| formula | space group | experiment | theory | bulk modulus [GPa] |
|---|---|---|---|---|
| ZnRu<sub>2</sub>O<sub>6</sub> | P321 | - | r2SCAN | 226 |
| Gd<sub>6</sub>NiTe<sub>2</sub> | P-62m | - | r2SCAN | 57 |
| Sr<sub>2</sub>Ho<sub>3</sub>Te<sub>6</sub> | C2/m | - | r2SCAN | 39 |
| fluorite-type nickel disilicide | - | - | r2SCAN | 162 |
| Nb<sub>2</sub>Ge | Pnma | - | r2SCAN | 188 |
| Fe2Co2Al | R-3m | - | r2SCAN+rVV10 | 180 |
| BiPd<sub>2</sub>O<sub>4</sub> | P-1 | - | r2SCAN | 105 |
| Sc<sub>7</sub>Ga<sub>2</sub>Te<sub>2</sub> | Imm2 | - | r2SCAN+rVV10 | 74 |
| RbBa<sub>2</sub>Bi<sub>5</sub> | Cmc2<sub>1</sub> | - | r2SCAN+rVV10 | 24 |
| LaRh<sub>6</sub>Sb<sub>4</sub> | P-6m2 | - | r2SCAN | 163 |
| La<sub>5</sub>Ge<sub>2</sub>Bi<sub>2</sub> | Cmce | - | r2SCAN+rVV10 | 49 |
| Ca<sub>6</sub>TiO<sub>8</sub> | Fm-3m | - | r2SCAN+U | 115 |
| Sr<sub>3</sub>Pd<sub>4</sub>P<sub>4</sub> | Pmmm | - | r2SCAN | 94 |
| LaSbO<sub>4</sub> (lanthanum orthoantimonate) | P2<sub>1</sub>/c | - | r2SCAN+rVV10 | 153 |
| Ca<sub>2</sub>SeS | R-3m | - | r2SCAN+rVV10 | 58 |
| Na<sub>2</sub>VF<sub>5</sub> | P2<sub>1</sub>/c | - | r2SCAN+rVV10 | 51 |
| HfPd<sub>4</sub>Au<sub>4</sub> | I4/mmm | - | r2SCAN | 169 |
| Hf<sub>3</sub>SnO<sub>8</sub> | P-1 | - | r2SCAN | 201 |
| PaZnGe<sub>2</sub> | P4/mmm | - | r2SCAN | 109 |
| SrLaMgRuO6 | P2_1 | - | r2SCAN | 148 |
| CuGa<sub>3</sub>(NO<sub>2</sub>)<sub>4</sub>(NO<sub>3</sub>)<sub>16</sub> | C2 | - | r2SCAN+rVV10 | 20 |
| Hf<sub>5</sub>Re<sub>4</sub>In | P4/mmm | - | r2SCAN | 174 |
| Nb<sub>3</sub>GeN | Cmcm | - | r2SCAN | 225 |
| ytterbium stannate pyrochlore | - | bulk modulus 192.2 GPa (powder, ultrasonic resonance) | r2SCAN | 186 |